Calculated properties

Within r²SCAN, Rb2ScSbTe4 (P2/m) is found to have a modulus of rigidity (Hill average) of 18.34 GPa, a polycrystalline Young's modulus (Hill) of 45.83 GPa, a Poisson's ratio (Voigt–Reuss–Hill average) of 0.249, a polycrystalline longitudinal elastic wave velocity vl of 3.357 km/s, a polycrystalline transverse sound velocity of 1.940 km/s and an elastic-constant Debye temperature TD of 194.0 K.
The (110) surface plane of V4Ru3Co (P4/mmm, tetragonal) (d_slab = 8.4 Å) was studied in GGA-PBEsol, where its density of states within about 0.2 eV of the Fermi energy equals 0.985 states/eV per atom, its degree of spin polarisation around EF equals -2.56 % and its largest atomic spin magnetic moment equals 0.264 μ_B.
Within r²SCAN, CrFe3Sb4 (P-3m1, trigonal) is found to have a magnetization M of 0.93 Bohr magnetons per atom.
The (100) surface plane of Lu2Ni2In (P4/mbm, tetragonal) (d_slab = 3.6 Å) was studied in r²SCAN, where its density of states within about 0.2 eV of the Fermi energy equals 0.643 states/eV per atom.
The (100) surface plane of PtZn3 (I4/mmm, tetragonal) (d_slab = 9.3 Å) was studied in r²SCAN, where its calculated band gap Eg equals 0.00 eV.
Bi6Se4S2Te3 (P-1, triclinic) was studied in HSE06+D3, where its reciprocal of the direction-averaged inverse hole effective mass equals 0.659 mₑ.
Within TM, the (10-10) surface plane of LaIrAl (P-62m, hexagonal) (d_slab = 6.1 Å) is found to have a calculated band gap Eg of 0.00 eV.
I substituting for Se (site 2 of 3) in InGa3TeSe3 (P3m1) (1 in 12) was studied in HSE06+D3(BJ), where its calculated energy separation between the highest filled and lowest empty states equals 0.000 eV.
post-perovskite calcium iridate was studied in MS2, where its calculated band gap Eg equals 0.00 eV. When it is measured, the band gap is 0.34 eV (post-perovskite, resistivity).
A Si_C center in tetragonal yttrium dicarbide (I4/mmm, tetragonal) (1 out of 16) was studied in r2SCAN+rVV10, where its substitution energy equals 1.93 eV.
A Sb_P center (4-fold site) in molybdenum diphosphide (Cmc21, orthorhombic) (1 out of 24) was studied in r²SCAN, where its cell length a equals 3.170 Å, its lattice constant b equals 11.28 Å, its lattice parameter c equals 5.044 Å, its average distance from the dopant site to its nearest neighbor equals 2.400 Å and its relative variation of the volume per atom equals 1.849 %.
Within HSE, a neutral V_Ag center in Mg9AgIn2 (P4/mmm, tetragonal) (48-atom host supercell, chemical potentials taken from the elemental phases) (remark: doubtful: it includes the strain energy of another functional's geometry) is found to have a ΔEf of 1.13 eV.